SnSi5Ge6 (space group Pm) by DFT-PBE => lattice constant a 6.973 Å, b-axis length 4.028 Å, unit cell dimension c 9.864 Å, crystal density 4.165 g/cc, average nearest-neighbor distance ⟨dNN⟩ 2.434 Å, lattice parameter β (conventional cell) 90.01 °
LuCoGa5 (space group P4/mmm) by DFT-PBE => lattice constant a 4.197 Å, unit cell dimension c 6.752 Å, crystal density 8.134 g/cc, average nearest-neighbor distance ⟨dNN⟩ 2.606 Å, distance from cobalt to the closest atom in its first coordination shell 2.466 Å, maximum distance from Co to its first-shell neighbors 2.466 Å; vs experiment: a = 4.184, c = 6.718 Å (HoCoGa5-type tetragonal, single crystal)